{"formula": "Ag2TaNbTe5", "sg": "P-1", "xc": "r2SCAN+rVV10", "cell volume per atom [Å³/atom]": 25.5}
{"formula": "TiAuGa", "sg": "F-43m", "xc": "DFT (r2SCAN)", "cell volume per atom [Å³/atom]": 18.4}
{"formula": "NiScRhO5", "sg": "I4/mmm", "xc": "r2SCAN+U", "cell volume per atom [Å³/atom]": 12.8}
{"formula": "barium carbide", "sg": "Cmcm", "xc": "DFT (r2SCAN)", "cell volume per atom [Å³/atom]": 20.9}
{"formula": "Ba3RuP3", "sg": "P1", "xc": "DFT (r2SCAN)", "cell volume per atom [Å³/atom]": 27.9}
{"formula": "Li5NbO4", "sg": "P21/m", "case": "NM calculation", "xc": "DFT (r2SCAN)", "cell volume per atom [Å³/atom]": 9.1}
{"formula": "SiAs2S5", "sg": "P-1", "xc": "r2SCAN+rVV10", "cell volume per atom [Å³/atom]": 23.9}
{"formula": "NiGa2Sb3", "sg": "P3m1", "xc": "r2SCAN+rVV10", "cell volume per atom [Å³/atom]": 24.3}
{"formula": "silicon monoxide", "sg": "P21", "xc": "DFT (r2SCAN)", "cell volume per atom [Å³/atom]": 14.9}
{"formula": "LaNiInRuO6", "sg": "P21", "xc": "r2SCAN+U", "cell volume per atom [Å³/atom]": 11.6}
{"formula": "LiZn3PN4", "sg": "P-43m", "xc": "DFT (r2SCAN)", "cell volume per atom [Å³/atom]": 9.9}
{"formula": "In5BiSe", "sg": "P21/m", "xc": "r2SCAN+rVV10", "cell volume per atom [Å³/atom]": 28.4}
{"formula": "Sr3Mo2Al3", "sg": "Amm2", "xc": "DFT (r2SCAN)", "cell volume per atom [Å³/atom]": 30.2}
{"formula": "HfSbSiSe6", "sg": "Cm", "xc": "r2SCAN+rVV10", "cell volume per atom [Å³/atom]": 28.8}
{"formula": "BaNiO3-type barium zirconium selenide", "xc": "r2SCANh", "cell volume per atom [Å³/atom]": 29.0}
{"formula": "Ba3HfSe5", "sg": "P63/mcm", "xc": "DFT (r2SCAN)", "cell volume per atom [Å³/atom]": 29.3}
{"formula": "ZnTe", "sg": "P4/nmm", "xc": "r2SCAN+rVV10", "cell volume per atom [Å³/atom]": 27.6, "measured": "ZnTe (F-43m): volume = 28.08 Å³/atom (diffraction)"}
{"formula": "Zn3NiTe5", "sg": "Cmc21", "xc": "r2SCAN+rVV10", "cell volume per atom [Å³/atom]": 26.0}
{"formula": "AuVSe3", "sg": "P-3m1", "xc": "r2SCAN+rVV10", "cell volume per atom [Å³/atom]": 21.1}
{"formula": "Mg3BiAs2P", "sg": "P3m1", "xc": "r2SCAN+rVV10", "cell volume per atom [Å³/atom]": 22.7}
{"formula": "orthorhombic yttrium orthoferrite", "xc": "hybrid DFT (HSE06)", "cell volume per atom [Å³/atom]": 11.2, "measured": "volume = 11.19 Å³/atom (diffraction)"}
{"formula": "Mg10Sn3B7", "sg": "P-3", "xc": "DFT (r2SCAN)", "cell volume per atom [Å³/atom]": 18.3}
{"formula": "FeCoAg2", "sg": "P4/mmm", "xc": "DFT (r2SCAN)", "cell volume per atom [Å³/atom]": 14.6}
{"formula": "Co2MnO5(OH)", "sg": "Pmn21", "xc": "r2SCAN+rVV10", "cell volume per atom [Å³/atom]": 7.9}